Computed values

Calculations on Pb₂LuTaO₆ [R3, No. 146] with DFT (PBE) yield a density of 9.77 g/cm³, an energy above competing phases of 12 meV/atom and a cohesive energy of 6.05 eV/atom.

With r²SCAN+U, we obtain for A-site-ordered perovskite LaMn₃Cr₄O₁₂ a net magnetic moment of 0.00 μB per atom.

With r2SCAN meta-GGA, we obtain for KCo2As2 [I4/mmm] a bulk modulus of 54 GPa.

Calculations on ThCr2Si2-type BaCo₂As₂ with r2SCAN meta-GGA yield a density of 6.80 g/cm³, a cohesive energy of 4.08 eV/atom and a states at Fermi level of 0.552 per eV per atom.

Calculations on elpasolite K₂NaAlF₆ with r2SCAN meta-GGA yield a volume of 13.2 Å³ per atom. When it is measured, the volume is 13.36 Å³/atom (diffraction).

Calculations on AcCuMgS3 [Cmcm] with HSEsol yield a formation energy of -1.51 eV per atom.

Calculations on Gd6PtAu2 [P-62m] with DFT (PBE) yield a volume of 27.0 Å³ per atom.

With DFT (PBE), we obtain for CaSO4 [I-42m] a density of 2.88 g/cm³, an energy above competing phases of 21 meV/atom and a cohesive energy of 5.07 eV/atom. In the lab, CaSO4 (Cmcm) shows a cohesive energy of 2887.8 kJ/mol (298.15 K, enthalpy of atomisation at 298 K). In the lab, CaSO4 (anhydrite, Cmcm) shows a density of 2.9 g/cm³ (given as specific gravity).

With r2SCAN meta-GGA, we obtain for RbKIF2 [I4/mmm] an electronic permittivity by r2SCAN of 2.56.

Calculations on CCl₄ [I4̄2m, No. 121] with PBE+D3 yield a net magnetic moment of 0.00 μB per atom.

Calculations on VWB4 [P63mc] with r2SCAN meta-GGA yield a shear modulus of 252.1 GPa and a Young's modulus of 593 GPa.

Calculations on MnSbS [P2₁/c, No. 14] with DFT (PBE) yield a bulk modulus of 101 GPa.

Calculations on RbAl₂F₆ [R3̄m, No. 166] with HSE06 hybrid DFT yield a theoretical band gap of 4.85 eV.

Calculations on MgMnTe₂ [Pnnm, No. 58] with r²SCAN+rVV10 yield a volume of 25.2 Å³ per atom.

Calculations on HgZrF₆ [I4₁/amd, No. 141] with r2SCAN meta-GGA yield a density of 6.45 g/cm³, an energy above competing phases of 67 meV/atom and a cohesive energy of 4.51 eV/atom.

With r²SCAN0, we obtain for cubic perovskite RbMgF₃ a theoretical least direct gap of 11.26 eV, a density of 4.22 g/cm³ and an energy above competing phases of -16 meV/atom.